compound & space group & case & functional & remark & computed band-gap energy [eV] & experimental value \\
\hline
rhombohedral iron tribromide (FeBr₃) & R3̄ & - & TASK & not the ground state & 1.26 & - \\
Li3SbO4 & P-43n & - & r²SCAN & - & 3.06 & - \\
B1 yttrium(III) nitride & - & +1% uniaxial strain along [001] & PBE0 & - & 1.74 & unstrained YN (Fm-3m): band gap 1.5 eV \\
Co3N & P6322 & - & HSEsol & - & 0.00 & - \\
Sn3Si3N8 & C2 & +1% uniaxial strain along [001] & HSE06 & - & 2.80 & - \\
orthorhombic LaYNi₄Si₄ (lanthanum yttrium nickel silicide) & Cmmm & - & HSE06 & - & 0.00 & - \\
trigonal InScN₂ (indium scandium nitride) & P3̄m1 & P-3m1 order with 50% unlike pairs & HSE06 & - & 2.10 & - \\
monoclinic Pb₄Sn₂S₃Se₃ & Cm & -1.5% biaxial strain in the (100) plane & r²SCAN & - & 0.33 & - \\
YCu2Sn2 & P4/nmm & +2% biaxial strain in the (001) plane, other dimensions held & rMS-RPBEl & - & 0.00 & - \\
monoclinic Y2O3 & C2/m & - & GW (G₀W₀@HSE06) & - & 6.22 & Y2O3 (bixbyite, Ia-3): band gap 5.5 eV \\
FeSi-type ruthenium monosilicide & - & +0.75% biaxial strain in the (111) plane & HISS & doubtful: the k-points may have missed a band edge, or a crossing of bands & 1.00 & unstrained RuSi (P213): band gap 0.31 eV (activated resistivity) \\
Mg2CdI6 & C2/m & - & r2SCAN+D3(BJ) & - & 2.90 & - \\
monoclinic Sc₆GeTe₃Se₂ & C2/m & on the lattice of Y6GeTe3Se2 & HISS & - & 0.00 & - \\
orthorhombic In₅GaP₄Sb₂ & Pmm2 & - & SOGGA11-X & - & 2.16 & - \\
monoclinic C₂₆H₁₂Br₄FeO₂S₁₂ & C2/c & +2% biaxial strain in the (001) plane & LDA & - & 0.00 & - \\
cubic Fe-Ru-Ga compound FeRu₂Ga & Fm3̄m & at 6 GPa & r²SCAN & - & 0.00 & - \\
monoclinic Ni-Pd-Cu-Sn compound NiPd₂CuSn₄ & C2/m & +2.4% uniaxial strain along [001] & r²SCAN & - & 0.00 & - \\
tetragonal LiBGeS₄ & I4̄ & I-4 order with 78% unlike pairs & evGW0@r2SCAN & - & 3.22 & - \\
rhombohedral potassium metaniobate & R3m & -1.5% biaxial strain in the (11-20) plane & HSE06 & - & 3.60 & - \\
hexagonal barium titanium selenide (BaTiSe₃) & P6₃/mmc & +1% uniaxial strain along [0001] & PBEsol & - & 0.00 & unstrained BaTiSe3 (P63/mmc): band gap 0.2 eV (polarised FTIR transmission) \\
CaAg4P2 & R-3m & - & PBEsol+D3(BJ) & - & 0.00 & - \\
hexagonal silver copper selenide (AgCuSe) & P6₃/mmc & - & LDA & - & 0.00 & - \\
orthorhombic Ti₂NbSb (titanium niobium antimonide) & Ama2 & - & r²SCAN & - & 0.00 & - \\
monoclinic Mo₃WTe₂S₂Se₄ & Pm & - & N12-SX & - & 0.79 & - \\